{"formula": "tetragonal GeSc2Te4", "sg": "I-4m2, no. 119", "xc": "LDA", "remark": "doubtful: the gap is so narrow that the bands may be crossed or inverted", "theoretical bandgap [eV]": 0.12}
{"formula": "rhombohedral ZnGeBr6", "sg": "R3, no. 146", "xc": "LDA", "theoretical bandgap [eV]": 1.20}
{"formula": "β-GaAlO3", "sg": "C2/m", "case": "(100) surface, 17.9 Å film", "expt.": "GaAlO3 (alloy, R-3c): band gap = 6.45 eV (film, XPS energy-loss onset)", "xc": "HSE06@PBE", "theoretical bandgap [eV]": 4.81}
{"formula": "tetragonal NbTaC2", "sg": "P4/mmm, no. 123", "case": "(110) slab, thickness t = 9.0 Å", "xc": "PBE", "theoretical bandgap [eV]": 0.00}
{"formula": "cubic Ta5In3", "sg": "Im-3m, no. 229", "xc": "PBEsol", "theoretical bandgap [eV]": 0.00}
{"formula": "β-ZrSi", "sg": "Cmcm", "case": "(010) surface, 19.8 Å film", "expt.": "bulk ZrSi (B27, Pnma): band gap = 0 eV (metallic, no gap)", "xc": "PBEsol", "theoretical bandgap [eV]": 0.00}
{"formula": "rhombohedral B2NP", "sg": "R3m, no. 160", "xc": "HSE06@PBE", "theoretical bandgap [eV]": 1.03}
{"formula": "trigonal Na2AgCu3Cl6", "sg": "P31m, no. 157", "xc": "HSE06", "theoretical bandgap [eV]": 2.60}
{"formula": "TiBrCl", "sg": "P4/nmm", "case": "(100) surface, 11.5 Å film", "xc": "HSEsol", "theoretical bandgap [eV]": 2.82}
{"formula": "orthorhombic Ga3AlP4", "sg": "Amm2, no. 38", "xc": "GW (G0W0@PBE)", "theoretical bandgap [eV]": 2.13}
{"formula": "monoclinic TaNbP2", "sg": "Pc, no. 7", "case": "(010) slab, thickness t = 4.7 Å", "xc": "HSE06", "theoretical bandgap [eV]": 0.00}
{"formula": "monoclinic Cd4HgSSe4", "sg": "Cm, no. 8", "xc": "PBEsol", "remark": "doubtful: the gap is so narrow that the bands may be crossed or inverted", "theoretical bandgap [eV]": 0.03}
{"formula": "monoclinic NbWN2Cl2", "sg": "Cm, no. 8", "case": "freestanding sheet, 1 ML", "xc": "PBE+D3(BJ)", "theoretical bandgap [eV]": 0.00}
{"formula": "orthorhombic BaSrZrMnO6", "sg": "Pmmm, no. 47", "xc": "r2SCAN", "remark": "not the ground state", "theoretical bandgap [eV]": 0.22}
{"formula": "rhombohedral Ga4P2AsSb", "sg": "R3m, no. 160", "case": "(11-20) slab, thickness t = 10.2 Å", "xc": "r²SCAN+D3(BJ)", "theoretical bandgap [eV]": 0.92}
{"formula": "orthorhombic WMoN2", "sg": "Pmm2, no. 25", "case": "(110) slab, thickness t = 7.0 Å", "xc": "r2SCAN", "theoretical bandgap [eV]": 0.00}
{"formula": "marcasite-type RuSb2", "case": "(010) slab, thickness t = 10.0 Å", "expt.": "bulk RuSb2 (marcasite, Pnnm): band gap = 0.29 eV (single crystal, electrical resistivity)", "xc": "HSEsol", "remark": "doubtful: the step to a band edge, which was taken from another method's bands, may not hold here", "theoretical bandgap [eV]": 0.00}
{"formula": "tetragonal Ga2Al3As5", "sg": "I-4m2, no. 119", "case": "(100) slab, thickness t = 8.1 Å", "xc": "PBE+D3(BJ)", "theoretical bandgap [eV]": 1.19}
{"formula": "rhombohedral Ba2PCl", "sg": "R-3m, no. 166", "case": "(11-20) slab, thickness t = 9.2 Å", "xc": "r2SCAN", "theoretical bandgap [eV]": 1.50}
{"formula": "orthorhombic BaZrGe2", "sg": "Pmn21, no. 31", "case": "(100) slab, thickness t = 5.8 Å", "xc": "PBEsol", "theoretical bandgap [eV]": 0.00}
{"formula": "α-Li2O", "expt.": "band gap = 8.0 eV (single crystal)", "xc": "HSE06@PBE", "theoretical bandgap [eV]": 6.70}
{"formula": "monoclinic BaSe2", "sg": "C2/c, no. 15", "xc": "MS2", "theoretical bandgap [eV]": 1.10}
{"formula": "MgZn2SeTe2", "sg": "Imm2", "case": "(100) surface, 6.4 Å film", "xc": "PBEsol", "theoretical bandgap [eV]": 1.70}
{"formula": "rhombohedral GeBiSbTe4", "sg": "R3m, no. 160", "case": "freestanding sheet, 1 ML", "expt.": "bulk GeBiSbTe4 (trigonal, R-3m): band gap = 0.2 eV", "xc": "r²SCAN+rVV10", "theoretical bandgap [eV]": 0.96}